Calculated properties

compound	space group	case	functional	WF [eV]	measured
tetragonal Pd1 Ta1 W2	P4<sub>2</sub>/mmc	(101) slab	r²SCAN	4.15	-
tetragonal H5 Li4 Rh1	I4/m	(110) slab	r²SCAN	1.91	-
B2 NiAl	Pm-3m	(110) surface, no spin	r²SCAN	4.84	work function = 4.81 eV (CsCl structure (B2), (110) face, photoemission low-energy cutoff)
rhombohedral Br12 Fe1 Zr6	R-3	(21-31) slab	r2SCAN+rVV10	3.56	-
Mg6Hg2Ti4O7	P-3m1	(0001) surface	r²SCAN	4.48	-
D03 Fe3Co	Fm-3m	(331) surface	r²SCAN	4.41	-
tetragonal Al2 Ca1 Pt2	I4/mmm	(104) slab	r²SCAN	3.76	-
YAu2	I4/mmm	(110) surface	r²SCAN	3.75	-